Crystal, Space group, System, Method, Result, measured
orthorhombic Sn₂CO₆, "C222, orthorhombic", pressure: 3 GPa, PET-OMat-S (machine-learned potential), V/N 16.0 A^3/atom, -
orthorhombic CaPbTi₂O₆, "Imm2, orthorhombic", -, PBEsol, crystal density 6.267 g cm⁻³; average nearest-neighbor distance 2.025 Å; cell parameter a 5.479 Å; lattice constant b 7.704 Å; lattice constant c 5.511 Å; average distance from the Pb site to its 12 nearest neighbors 2.752 Å, -
trigonal Li₂ClBr, "P3m1, trigonal", (0001) plane strained biaxially by +1%, revPBE+D3(BJ), energy difference ΔE with respect to the unstrained lattice 0.470 meV per atom; average of the two in-plane principal stresses (tension taken as positive) 0.366 GPa, -
cubic Na₂YAuCl₆, "Fm3̄m, cubic", pressure: 2 GPa, PBE, computed minimum vertical band gap 2.380 eV, -
orthorhombic Au₂CuSn, "Pmm2, orthorhombic", -, MACE-MPA-0 (machine-learned potential), GH 9.35 GPa; Young's modulus (Voigt–Reuss–Hill average) 27.04 GPa; VRH Poisson's ratio 0.446; longitudinal sound velocity vl (polycrystalline) 2.708 km/s; vt (polycrystal) 0.847 km/s; Debye temperature from elastic wave velocities 108.9 K, -
CaZnCl₄, -, "ultrathin sheet, biaxial strain ε∥ = +1.5%", revPBE+D3, E_vac − E_VBM 7.81 eV, -
tetragonal InAlP₂, "P4̄m2, tetragonal", -, GW (G0W0@PBE), computed E_gap 2.26 eV, "In0.5Al0.5P (zincblende random alloy, F-43m): smallest direct gap 2.6 eV (film, low-temperature optical absorption)"
monoclinic Ti₂Cl₃I₃, "Pm, monoclinic", -, HSEsol, maximum site-projected spin moment 0.000 μ_B, -
trigonal Al₃NPSb, "P3m1, trigonal", "+3% strain along the [112̄0] axis, no transverse cell relaxation", TPSS, electronic density of states near the Fermi level (within about 0.2 eV) 0.232 states/eV per atom; energy difference ΔE with respect to the unstrained lattice 4.974 meV per atom; uniaxial normal stress (compression negative) 2.866 GPa, -
GaPbTe, R-3m, -1.5% biaxial strain in the (0001) plane, rev-vdW-DF2, V/N 31.6 A^3/atom, -
Pb2ZrTiO6, R3m, -, HSEsol, computed minimum vertical band gap 4.240 eV, -
CaCu5-type LaCo5, P6/mmm, -, PBEsol, electronic density of states near the Fermi level (within about 0.2 eV) 1.589 states/eV per atom; spin polarisation near the Fermi level -79.92 %; maximum site-projected spin moment 1.450 μ_B, "ordered moment 1.6 μB (for Co, 293 K, time-of-flight neutron powder diffraction)"
rhombohedral LiAlSn₂O₆, "R3, rhombohedral", (0001) plane strained biaxially by -1.2%, PBE, computed E_gap 2.74 eV, -
lead diiodide, -, ultrathin sheet, LDA, E_vac − E_VBM 6.68 eV, -
tetragonal CdHgS₂, "P4̄m2, tetragonal", -, PET-OMat-S (machine-learned potential), ΔEf -0.38 eV atom⁻¹, -
rutile VO2, P42/mnm, -, LAK, electronic density of states near the Fermi level (within about 0.2 eV) 0.424 states/eV per atom; spin polarisation near the Fermi level 100 %; maximum site-projected spin moment 1.119 μ_B, -